CdGeO3 (space group #167)
functional: optB86b-vdW
conduction-band effective mass: 0.19 mₑ

Hg6Cu (space group #166)
functional: HSE06
V/N: 23.2 Å^3/atom

Sn2PtS6 (space group #12), under biaxial strain of -1% in the (001) plane
functional: rev-vdW-DF2
strain energy per atom: 1.342 meV per atom
avg. in-plane stress (+ = tension): -0.881 GPa

InAl4N2As3 (space group #119)
functional: HSE06
lowest Γ-point phonon frequency excluding acoustic modes (imaginary reported as negative): 49.90 1/cm

ordered In0.5Sc0.5N (space group #156)
functional: SevenNet-l3i5 (machine-learned potential)
enthalpy of formation: -0.80 eV atom⁻¹

LaAlGe (space group #187)
functional: PBEsol
near-Fermi-level density of states (DOS, window half-width ≈ 0.2 eV): 0.190 states/eV per atom
Fermi velocity averaged over the Fermi surface: 3.541 10⁵ m/s

Zn2SnO4 (space group C2/m)
functional: HSE06
calculated direct band gap: 3.020 eV

LiFeCrF6 (space group #15)
functional: PBE+U
largest on-site spin moment: 3.800 μ_B

ordered HfWS0.5Se3.5 (space group #156)
functional: rev-vdW-DF2
remark: doubtful
cell length c: 24.46 Å

TaCr2 (space group #194)
functional: LDA
remark: doubtful: it includes the strain energy of another functional's geometry
enthalpy of formation: -0.07 eV atom⁻¹
observed: TaCr2 (Fd-3m): formation enthalpy = -26.99 kJ/mol (298 K, heat capacity combined with earlier thermochemical measurements)

YSiGe (space group P63/mmc)
functional: r2SCAN
remark: doubtful
near-Fermi-level density of states (DOS, window half-width ≈ 0.2 eV): 0.477 states/eV per atom

ordered Hg0.25Zn0.75S0.25Te0.75 (space group #160), under biaxial strain of +0.75% in the (0001) plane
functional: r2SCAN
unit-cell parameter a: 4.309 Å
cell length c: 42.00 Å
ρ_calc: 5.987 g/cm³
mean nearest-neighbor separation: 2.565 Å
shortest Zn nearest-neighbour distance: 2.326 Å
first-shell Zn bond distance (max.): 2.643 Å